1. cubic BaMoO3, potassium dopant on a barium site (K_Ba), 1-in-8 replacement: r2SCAN-L (remark: doubtful) density of states within about 0.4 eV of the Fermi level 0.386 states/eV per atom
2. KGaCr2O8 (#12), neutral oxygen monovacancy (V_O) (site 1 of 3), supercell of 36 atoms: GW (G0W0 from r2SCAN) computed gap between filled and empty levels 2.293 eV
3. chalcopyrite ZnGeSb2 (#122): vdW-DF3-opt2 volume 28.6 Å³ per atom
4. FrGaS2 (001) surface (#15), t_film = 8.2 Å: PBEsol computed smallest direct gap 2.549 eV
5. Sc3C (R-3m): PBEsol energy of formation -0.30 eV per atom
6. ordered Ti2Pt2Al0.5In0.5Sb (#82): vdW-DF2 (remark: doubtful: it includes the strain energy of another functional's geometry) energy of mixing from Ti2Pt2InSb and Ti2Pt2AlSb in the I-42d structure -4.874 meV/atom
7. LaYNi4Ga2 (#187), zinc dopant on a nickel site (Zn_Ni) (next to 3 Ga, 1 La, 3 Ni and 3 Y), 1-in-16 replacement: SevenNet-0 (machine-learned potential) substitution energy 0.15 eV
8. Ga2SSeTe (#8): SevenNet-0+D3(BJ) (machine-learned potential) energy of formation -0.54 eV per atom
9. NaRuF6 (#148): PBEsol (remark: doubtful) lattice constant a 5.648 Å, lattice constant c 14.52 Å [expt.: a = 5.31, c = 14.77 Å (powder XRD)]
10. Sr4HgPb2 (11-20) surface (#166), t_film = 8.5 Å: rev-vdW-DF2 (remark: doubtful: it includes the strain energy of another functional's geometry) surface energy 0.61 J/m²
11. BaSi2 (Pnma): rev-vdW-DF2 energy of formation -0.35 eV per atom [expt.: formation enthalpy -140 kJ/mol (powder, Knudsen effusion vapour pressures)]
12. Ca2Ag (#139), gold dopant on a silver site (Au_Ag), 1-in-9 replacement: r2SCAN+SOC substitution energy -1.23 eV
13. Cu3BiS4 (Pmn21), Sb substituting for Bi, 1 in 4: PET-MAD-S 1.6 (machine-learned potential) substitution energy -0.15 eV
14. RhPtNiAl3 (#99): PBEsol lattice constant a 2.933 Å, lattice constant c 9.123 Å
15. Ni3N (trinickel nitride) (#182), (11-20) slab, t_film = 11.4 Å: PBEsol surface energy 2.14 J/m²
16. YAlN2 (010) surface (#33), t_film = 10.5 Å: LDA computed band gap 2.09 eV
17. Mg2Pb3S4Se (11-20) surface (#166), t_film = 8.0 Å: PBEsol (remark: doubtful: the cells may differ in a second way, such as a distortion that only some of them made, so their differences needn't come from the stated change) ionization potential 5.00 eV
18. Cd4HgS4Se (Cm), (010) surface, 8.3 Å film: SOGGA computed band gap 1.37 eV
19. Ca4InSb (101) surface (#123), t_film = 8.6 Å: PBEsol ionization potential 2.48 eV
20. CoGa2Al6 (#157), neutral aluminum-on-gallium antisite (Al_Ga), supercell of 54 atoms: AM05 density of states within about 0.4 eV of the Fermi level 0.289 states/eV per atom
21. Rb2PdSe2 (100) surface (#71), t_film = 3.8 Å: r2SCAN work function 3.47 eV
22. Y2SSeH2 (#164), neutral sulfur monovacancy (V_S), supercell of 24 atoms: HSE06 (remark: doubtful) computed widest gap near the Fermi level 1.238 eV
23. Au4InSi (P-1), (100) surface, 4.5 Å film: PBEsol work function 4.64 eV
24. MnHfF6 (#225), neutral hafnium monovacancy (V_Hf), supercell of 32 atoms: PBEsol net spin moment of the cell 16 μB, largest spin moment on one atom 4.148 μB
25. Ca3IrAl3Si2 (#189): rVV10 volume 20.1 Å³ per atom
26. CrV2WN4 (#187), neutral vanadium monovacancy (v_V), supercell of 32 atoms: HSE06 (remark: doubtful) net spin moment of the cell 0.222 μB, largest spin moment on one atom 2.473 μB
27. W2Mo4RuIr (Pmmm): LDA volume 14.9 Å³ per atom
28. Cs2KCuF6 (#225), oxygen dopant on a fluorine site (O_F), 1-in-24 replacement: PBE0-1/3 net spin moment of the cell 9 μB, largest spin moment on one atom 1.371 μB
29. ordered LaCuAl2.5Ga0.5 (#38): r2SCAN energy of formation -0.56 eV per atom
30. Ba2Au3Si (#25): r2SCAN+rVV10 density of states within about 0.4 eV of the Fermi level 0.518 states/eV per atom
31. Ni3Se4O10Cl2 (C2/m), Fe substituting for Ni (site 1 of 2), 16.7% Fe: N12 (remark: not the ground state) computed gap between filled and empty levels 0.117 eV
32. SnGe2SiO8 (P2/m): HSE06 computed widest gap near the Fermi level 3.806 eV, computed gap between filled and empty levels 3.806 eV